Calculated properties

crystal & symmetry & case & theory & remark & calculated E_gap [eV] & lab value \\
\hline
Ni3Ga4 & C2/m & on the lattice of Ni3Al4 & PBE & - & 0.00 & - \\
AlB7P8 & P-6m2 & at 6 GPa & r²SCAN+rVV10 & - & 0.00 & - \\
tetragonal SrSnO3 & - & - & HSE06 & - & 3.42 & SrSnO3 (Pnma): band gap 4.0 eV (approximate value) \\
Li2TaNbO6 & R-3 & - & PBEsol & - & 2.86 & - \\
NaTlO & P63mc & -0.5% biaxial strain in the (0001) plane & WC & - & 0.88 & - \\
B2S2Te & I41md & - & PBE & - & 1.81 & - \\
MgNiO2 & R-3m & - & PBEsol & - & 1.27 & - \\
InCu2 & P6/mmm & - & r2SCAN & - & 0.00 & - \\
ordered Mg0.25Zn0.75O & P3m1 & +1% biaxial strain in the (0001) plane & GW (G₀W₀@PBEsol) & - & 2.53 & Mg0.25Zn0.75O (alloy, P63mc): band gap 3.83 eV (film, optical absorption) \\
VCl2 & C2/m & -1% biaxial strain in the (001) plane & LDA & - & 0.98 & - \\
Al3BN4 & P-43m & +3.6% biaxial strain in the (001) plane & PBE & - & 2.97 & - \\
SnPt2S3Se3 & P3m1 & - & GLLB-SC & - & 0.87 & - \\
TiWCN & R3m & - & TPSS & - & 0.00 & - \\
SiWO5 & I4mm & at 15 GPa & HSE06@PBE & - & 3.67 & - \\
K3ClBr2 & P3m1 & P3m1 order with 12% unlike pairs & rSCAN & - & 4.84 & - \\
K2TaNbO6 & Pm & - & PBE0@PBE & - & 4.50 & KTa0.5Nb0.5O3 (alloy): band gap 3.6 eV \\
ordered PdGe0.5Si0.5 & Pmn21 & +1.5% uniaxial strain along [001], other dimensions held & r2SCAN & - & 0.00 & - \\
wurtzite GaN & P63mc & - & RPBE & - & 1.99 & band gap 3.4 eV (hexagonal) \\
K3MoI6 & Fm-3m & - & LAK & - & 2.27 & - \\
4H-SiC & - & at 12 GPa & PBE0@PBE & - & 3.83 & SiC (4H, P63mc) at ambient pressure: band gap 3.3 eV (approximate) \\
akimotoite (MgSiO3) & R-3 & +3% biaxial strain in the (0001) plane & HSE06@PBE & - & 7.23 & unstrained MgSiO3 (enstatite, Pbca): band gap 8.8 eV (300 K, normal-incidence specular reflectance) \\
ordered Zr0.5Ti0.5Si & Pmn21 & +2.4% biaxial strain in the (001) plane & LDA & - & 0.00 & - \\
A-type Y2O3 & P-3m1 & at 10 GPa & PBE0 & - & 6.61 & Y2O3 (Ia-3) at ambient pressure: band gap 5.5 eV \\
Cs2CuAsF6 & P4/mmm & - & PBE+U & - & 0.00 & - \\
SrNbO3 & Pnma & +2.4% shear strain between [010] and [100] & PBE & - & 0.00 & - \\
K4ZnAs2 & R-3m & - & HSE06@PBE & - & 1.39 & - \\
perovskite-type RbNbO3 & Amm2 & - & GW (G₀W₀@PBE) & - & 3.50 & - \\
ordered PtS0.75Se1.25 & P3m1 & P3m1 order with 12% unlike pairs & LDA & - & 0.00 & - \\
pyrargyrite Ag3SbS3 & - & +1.2% biaxial strain in the (0001) plane & PBEsol & - & 0.23 & unstrained Ag3SbS3 (pyrargite, R3c): optical gap 1.93 eV (single crystal, 300 K, absorption edge) \\
Ba2SnAs2 & Cmc21 & - & PBEsol & doubtful: the gap is so narrow that the bands may be crossed or inverted & 0.12 & - \\
MgInAlO4 & R3m & - & PBE & - & 2.68 & - \\
K2LiVS4 & Fddd & +2% biaxial strain in the (001) plane & HSE06 & - & 2.65 & - \\